First-principles data

Calculations on TiAl2 (Cmmm, orthorhombic) with EAM (force field) yield a mean atomic volume of 17.1 Å^3/atom. As measured, it has a volume of 16.09 Å³/atom (diffraction). With rMS-RPBEl, we obtain for tetragonal SrCuO2 (uniaxially strained by -1.5% along [001]) a mean atomic volume of 13.6 Å^3/atom. Calculations on Fe4Pd4Ni5 (I4/m, tetragonal) with PBEsol yield a mean atomic volume of 12.2 Å^3/atom. With rev-vdW-DF2, we obtain for Hf3Sn2Se7Te3 (P3m1, trigonal) a mean atomic volume of 27.3 Å^3/atom. Calculations on Ca2Ir2Al7Cd (P2/m, monoclinic) with PET-MAD-S 1.6 (machine-learned potential) yield a mean atomic volume of 19.5 Å^3/atom. With r2SCAN+rVV10, we obtain for CuSn3O4 (P4mm, tetragonal) (under biaxial strain of +1% in the (001) plane) a mean atomic volume of 16.4 Å^3/atom. Calculations on Ir2Cu3Al3 (P3m1, trigonal) (under biaxial strain of +1% in the (0001) plane) with LDA yield a mean atomic volume of 14.0 Å^3/atom. Calculations on C32H30O8S2 (P-1) (at 1.5 GPa) with rVV10 yield a mean atomic volume of 8.8 Å^3/atom. When C32H30O8S2 (P-1) at ambient pressure is measured, the volume is 9.78 Å³/atom (100 K, diffraction). With MACE-MPA-0 (machine-learned potential), we obtain for MoV2C (Cmcm, orthorhombic) a mean atomic volume of 11.4 Å^3/atom. Calculations on Zn3Al2S5Se (R3, rhombohedral) with PET-OMat-S (machine-learned potential) yield a mean atomic volume of 21.8 Å^3/atom. With PBEsol, we obtain for LuBiO2 (R-3m) (+0.75% uniaxial strain along [0001]) a mean atomic volume of 17.4 Å^3/atom. Calculations on ZrTi2Pt3Si3 (P3m1, trigonal) with PBEsol yield a mean atomic volume of 17.3 Å^3/atom. Calculations on Ga2AlNAs2 (P-3m1, trigonal) with PET-OMAD-S (machine-learned potential) yield a mean atomic volume of 15.3 Å^3/atom. Calculations on C34H22S4 (C2/m, monoclinic) (external pressure of 1.5 GPa) with rVV10 yield a mean atomic volume of 9.9 Å^3/atom. In the lab, C34H22S4 (C2/m) at ambient pressure shows a volume of 11.16 Å³/atom (150 K, diffraction). With WC, we obtain for FeH3 (Pm-3m) a mean atomic volume of 4.4 Å^3/atom. With PBEsol, we obtain for Mg2SiO4 (P-3m1, trigonal) a mean atomic volume of 10.5 Å^3/atom. When Mg2SiO4 (Pnma) is measured, the volume is 10.37 Å³/atom (diffraction).